Calculated properties

- rock-salt strontium oxide, +0.75% uniaxial strain along [001]: HSE06+BSE binding energy of the lowest direct exciton 0.433 eV, energy of the lowest bright exciton 4.413 eV, refractive index at 589 nm with excitons 2.071; vs measured: unstrained SrO (rock-salt, Fm-3m): refractive index 1.87 (at 589 nm)
- vanadium monoxide (VO) in P4/nmm, +1.5% shear strain between [100] and [001]: r²SCAN lowest optical phonon at the zone centre (negative if imaginary) 127.2 cm⁻¹
- BaRh₂Sb₂ in I4/mmm: PBEsol+DMFT largest lasting moment of a d shell in the paramagnet 0.086 μB, largest instantaneous moment of a d shell 1.172 μB, mass enhancement of the quasiparticles 1.088
- Ga₈Sb₇P in F-43m: PBEsol mean lattice thermal conductivity at 300 K 17.13 W/(m K), mean lattice thermal conductivity at 300 K with a single isotope of each element 17.44 W/(m K)
- SrPbCu₂O₂S₂ in P3m1: r2SCAN+rVV10 lowest optical phonon at the zone centre (negative if imaginary) 42.70 cm⁻¹
- MgBi2O6 in P-31m: PBEsol electron effective mass 0.15 electron masses
- HfTiO in P3m1: SCAN+rVV10 formation energy -2.0 eV per atom
- NaAlTe2 in I-42d: HSE06 (remark: without LO-TO splitting) highest zone-center phonon 332 cm⁻¹
- TaVC₂ in Pmmn: LDA density of states within about 0.2 eV of the Fermi level 0.442 states/eV per atom
- TiHfGaAl in Pmmm: rMS-RPBEl calculated band gap 0.0 eV
- NaBiZr₂O₆ in Imm2: PBEsol electron effective mass 0.72 electron masses
- iron digermanide (FeGe₂) in I4/mcm, +1.6% biaxial strain in the (110) plane: OFR2 magnetic moment 0.5 μB per atom
- BaMgCu₂P₂ in P-3m1: PBEsol elastic constant C33 94.82 GPa, elastic constant C44 43.92 GPa, Poisson's ratio (Hill average) 0.265, longitudinal speed of sound in a polycrystal 5.104 km/s, transverse speed of sound in a polycrystal 2.886 km/s, elastic Debye temperature 363.6 K
- B₂CSe in I-42d, at 5 GPa: HSE06 calculated band gap 1.6 eV
- Zr2TaRu6In3 in Cmmm: r²SCAN volume 17 Å³ per atom
- Na₂CaSbH in P4/mmm: SCAN formation energy -0.7 eV per atom
- 1T-palladium diselenide in P-3m1: LDA lowest optical phonon at the zone centre (negative if imaginary) 115.7 cm⁻¹
- Ti₃Au in P4/mmm, -1% biaxial strain in the (001) plane: PET-OMAD-S (machine-learned potential) (remark: without LO-TO splitting) highest zone-center phonon 255 cm⁻¹
- Pb₂CdS₃ in Cmcm: r²SCAN formation energy -0.7 eV per atom
- MoWSi₂C₄ in P3m1: PBEsol formation energy 0.2 eV per atom
- Ge2N2O in Cmc21: HSE06 volume 14 Å³ per atom; vs measured: volume 13.68 Å³/atom (diffraction)
- Pt3Al in Pm-3m, +1.6% biaxial strain in the (110) plane, other dimensions held: HISS+SOC (remark: without LO-TO splitting) highest zone-center phonon 208 cm⁻¹
- BaRhO₂ in Cmcm: PBEsol density of states within about 0.2 eV of the Fermi level 0.457 states/eV per atom
- Au₇Zn in Fm-3m: r²SCAN density of states within about 0.2 eV of the Fermi level 0.297 states/eV per atom
- Ti₃NbMoGa₃ in P4mm: PBEsol formation energy -0.3 eV per atom
- Hf₂OS in P6₃/mmc: PBEsol density of states within about 0.2 eV of the Fermi level 0.357 states/eV per atom, shear modulus (Hill average) 92.58 GPa, Young's modulus (Hill average) 238.6 GPa, elastic constant C11 296.3 GPa, elastic constant C12 121.8 GPa, elastic constant C13 145.6 GPa
- WMoPt₂ in I4/mmm: vdW-DF-cx volume 15 Å³ per atom
- nickel(II) oxide (NiO) in R-3m: r2SCANh (remark: doubtful: the step to a band edge, which was taken from another method's bands, may not hold here) calculated band gap 3.9 eV; vs measured: band gap 4.0 eV (powder, O K-edge x-ray emission and absorption)
- VRu₂Mg in Fm-3m, at 10 GPa: PBEsol volume 13 Å³ per atom
- V₂Pt₃Ir₃ in P-6m2: OFR2 density of states within about 0.2 eV of the Fermi level 0.818 states/eV per atom
- LaTi₂AlC in P4/mmm: HSE06 density of states within about 0.4 eV of the Fermi level 0.687 states/eV per atom, highest zone-centre vibration of the computed cell 578.9 cm⁻¹
- Nb4Rh4Bi3Sb in P-43m: PBEsol formation energy -0.1 eV per atom